DFT results

CoCuAl2 (Pmn21); SevenNet-l3i5 (machine-learned potential); volume per atom 13 A^3/atom
In2O3 (Pbcn); PBE; volume per atom 13 A^3/atom; vs experiment: In2O3 (R-3c): volume = 12.61 Å³/atom (diffraction)
SnSb (I-4m2); MACE-MPA-0 (machine-learned potential); volume per atom 28 A^3/atom; vs experiment: SnSb (Fm-3m): volume = 28.79 Å³/atom (diffraction)
Hf3ZrTi2N6 (Pm); PET-OMat-S (machine-learned potential); volume per atom 11 A^3/atom
D03 Fe3Si; PBE; volume per atom 11 A^3/atom; vs experiment: volume = 11.24 Å³/atom (diffraction)
Sn3PbS4 (Pm-3m); LDA; volume per atom 24 A^3/atom
tetragonal WSi2 (I4/mmm); PBE; volume per atom 14 A^3/atom; vs experiment: volume = 13.48 Å³/atom (diffraction)
rock-salt SnS; SevenNet-l3i5 (machine-learned potential); volume per atom 25 A^3/atom; vs experiment: volume = 24.39 Å³/atom (diffraction)
WTiC2 (R-3m); LDA; volume per atom 10 A^3/atom
chalcopyrite ZnSnAs2 (I-42d); MACE-MPA-0 (machine-learned potential); volume per atom 26 A^3/atom; vs experiment: volume = 25.04 Å³/atom (diffraction)
Y4In3Cu (Im-3m); LDA; volume per atom 24 A^3/atom
LiNbO2 (P63/mmc); PBEsol; volume per atom 9 A^3/atom; vs experiment: volume = 9.66 Å³/atom (diffraction)
ZrSi3O8 (P2/m); rigid-ion Morse (force field); volume per atom 9 A^3/atom
Pb3SiGe4 (P-43m); r2SCAN; volume per atom 29 A^3/atom
Ga2LaYO6 (R32); r2SCAN; volume per atom 11 A^3/atom
Z phase (NbCrN); PBE; volume per atom 11 A^3/atom; vs experiment: volume = 11.36 Å³/atom (diffraction)